Simulation summary

Q: What does PBE+D3 give for the (001) surface of KO4Cl [Pnma] (11.2 Å film)?
A: The ionization potential (IP) is 7.32 eV.

Task: estimate the DFT-PBE result for a (11-20)-oriented slab of ordered Mg0.2Zn0.8S (slab thickness of about 8 Å, indexed in the ordered cell, S atoms nearest the surface replaced with Se).
Answer: ionization potential (IP) 5.99 eV

Task: estimate the rVV10 result for a freestanding sheet of boron nitride (BN) [P-6m2] (thickness of 2 layers) (remark: doubtful).
Answer: ionization potential (IP) 5.89 eV

Task: estimate the r2SCAN+D3(BJ) result for a sheet of GaS [R-3m] (3 layers).
Answer: ionization potential (IP) 6.02 eV
Experiment gives GaS (P63/mmc) an ionisation energy of 6.5 eV (ultraviolet photoemission in ultrahigh vacuum).

Q: What does DFT-r2SCAN give for a freestanding sheet of SSeZr (remark: doubtful)?
A: The ionization potential (IP) is 6.03 eV.

Task: estimate the HSE06@PBE result for the (100) surface of In3P2As [I-4m2] (4.3 Å film).
Answer: ionization potential (IP) 5.62 eV

Q: What does DFT-PBEsol give for the (001) surface of rutile SnO2 [P42/mnm] (4.8 Å film)?
A: The ionization potential (IP) is 6.25 eV.
When SnO2 (P42/mnm) is measured, the ionisation energy is 8.6 eV.

Task: estimate the r2SCAN+rVV10 result for a freestanding sheet of 1T-hafnium(IV) sulfide [P-3m1] (thickness of 2 layers).
Answer: ionization potential (IP) 6.66 eV